DFT results

Crystal & Symmetry & System & Method & Remark & Result & experiment \\
\hline
Zr5CuPb3 & P63/mcm & -1% biaxial strain in the (0001) plane & MACE-MPA-0 (machine-learned potential) & - & mean atomic volume 22.0 Å³/atom & - \\
RuFeAl2 & P4/mmm & - & GGA-PBE & doubtful & total magnetic moment per atom 0.22 Bohr magnetons per atom & - \\
ordered RuCl2.5Br0.5 & No. 38 & ε_biax = +3% in the (001) plane & PBE+D3(BJ) & - & near-Fermi-level density of states (DOS, window half-width ≈ 0.2 eV) 0.809 states/eV per atom; direction-averaged in-plane stress σip (positive for tension) 1.815 GPa & - \\
Ta2MoGa & No. 225 & - & PET-OMat-S (machine-learned potential) & - & formation energy from the elements 0.00 eV per atom & - \\
Cu3In2GaSe6 & No. 115 & ε_biax = +1% in the (001) plane & GGA-PBEsol & - & lattice parameter along the a axis 4.084 Å; c lattice constant 16.85 Å; crystal density 5.695 g/cm^3; avg. NN distance rNN 2.438 Å; shortest bond length from Se to its first coordination sphere 2.390 Å; first-shell Se bond distance (max.) 2.614 Å & - \\
hcp nickel & - & +1.6% strain applied along the [1-100] axis & r²SCAN & - & mean atomic volume 10.6 Å³/atom & unstrained Ni (Fm-3m): volume = 10.94 Å³/atom (293 K, diffraction) \\
V2O5 (vanadium pentoxide) & No. 65 & - & GGA-PBEsol & - & crystal density 3.817 g/cm^3; avg. NN distance rNN 1.805 Å; lattice parameter along the a axis 3.615 Å; cell length b 12.13 Å; c lattice constant 3.610 Å; mean bond length between the V site and its 6 nearest neighbours 1.866 Å & V2O5 (Pmmn): density = 3.357 g/cm³ \\
ZrPI & - & ultrathin sheet, both in-plane lattice constants changed by +3% & GGA-PBE & - & average electron effective mass 0.66 mₑ & - \\
Hf4CP4 & I4/mmm & - & PET-OMat-S (machine-learned potential) & - & mean atomic volume 23.7 Å³/atom & - \\
δ-titanium nitride & - & - & GGA-PBE & - & near-Fermi-level density of states (DOS, window half-width ≈ 0.2 eV) 0.424 states/eV per atom; average Fermi velocity 7.040 10⁵ m/s & - \\
L12 TiZn3 & - & - & GGA-PBEsol & - & mean atomic volume 14.3 Å³/atom & volume = 15.20 Å³/atom (diffraction) \\
Eu3Pd13B2 & P6/mmm & - & PBE+U & - & maximum local spin moment 6.710 Bohr magnetons & - \\
YAlSi2O7 & No. 12 & - & MACE-MPA-0 (machine-learned potential) & - & bulk modulus 139 GPa & - \\
MnS2 (manganese disulfide) & No. 58 & - & LDA & not the ground state; doubtful & near-Fermi-level density of states (DOS, window half-width ≈ 0.2 eV) 0.379 states/eV per atom; spin polarization P close to the Fermi level -25.35 % & - \\
ZrCrCu6 & Pmm2 & - & GGA-PBE & - & mean atomic volume 13.7 Å³/atom & - \\
TiSi3O8 & No. 5 & - & GGA-PBE & - & formation energy from the elements -2.72 eV per atom & - \\
TiWMoNi & F-43m & - & GGA-PBE & - & near-Fermi-level density of states (DOS, window half-width ≈ 0.2 eV) 1.281 states/eV per atom; average Fermi velocity 2.584 10⁵ m/s & - \\
Sr2ZrSnO6 & No. 123 & under 8 GPa pressure & LDA & - & GH 108.4 GPa; Hill Young's modulus EH 277.3 GPa; elastic constant C11 418.2 GPa; elastic constant C12 99.37 GPa; elastic constant C13 104.1 GPa & - \\
LiHgVF6 & No. 163 & - & PBE+U & - & mean atomic volume 13.4 Å³/atom & - \\
ordered NbWSe2.5Te1.5 & No. 6 & - & r2SCAN+D3(BJ) & - & mean atomic volume 23.2 Å³/atom & - \\
AuVO2 & No. 166 & - & r²SCAN & doubtful & near-Fermi-level density of states (DOS, window half-width ≈ 0.2 eV) 0.771 states/eV per atom; average Fermi velocity 2.957 10⁵ m/s & - \\
Ga2InB3As6 & No. 146 & under 3 GPa pressure & rev-vdW-DF2 & - & near-Fermi-level density of states (DOS, window half-width ≈ 0.4 eV) 0.209 states/eV per atom & - \\
MoHfO4 & Cmmm & at 8 GPa & HSE06 & - & total magnetic moment per atom 0.33 Bohr magnetons per atom & - \\
Ge2SbGaTe5 & No. 156 & ε_biax = +2.4% in the (0001) plane & rev-vdW-DF2 & - & E_strained − E_unstrained 6.134 meV/atom; direction-averaged in-plane stress σip (positive for tension) 1.424 GPa & - \\
NiAs-type titanium arsenide & - & ε_biax = +1.6% in the (0001) plane, all other strains zero & LDA & - & near-Fermi-level density of states (DOS, window half-width ≈ 0.2 eV) 0.807 states/eV per atom; average Fermi velocity 2.937 10⁵ m/s; E_strained − E_unstrained 6.851 meV/atom; direction-averaged in-plane stress σip (positive for tension) 4.093 GPa & - \\
Sr2FeI6 & No. 225 & - & LDA & - & lattice parameter along the a axis 10.42 Å; crystal density 5.833 g/cm^3; avg. NN distance rNN 2.786 Å & - \\
NbMo3C2N2 & No. 6 & ε_biax = -2.4% in the (010) plane & BLYP & - & mean atomic volume 10.7 Å³/atom & - \\
spinel cadmium gallate & - & ε_biax = +1% in the (001) plane & GGA-PBEsol & - & mean atomic volume 11.6 Å³/atom & - \\
α-gallium oxide & - & ε_biax = +2% in the (0001) plane & GGA-PBE & - & calculated electronic band gap 2.41 eV & unstrained Ga2O3 (α, corundum, R-3c): band gap = 5.1 eV \\
ordered CuCl0.5I0.5 & No. 166 & - & MACE-MPA-0 (machine-learned potential) & - & formation energy from the elements -0.14 eV per atom & - \\
TaNb4VN6 & No. 123 & under 5 GPa pressure & MACE-MPA-0 (machine-learned potential) & - & mean atomic volume 10.6 Å³/atom & - \\
Sc4InN5 & Immm & +2.4% uniaxial strain along [001] & GLLB-SC & - & mh* (harmonic average over directions) 0.534 mₑ & - \\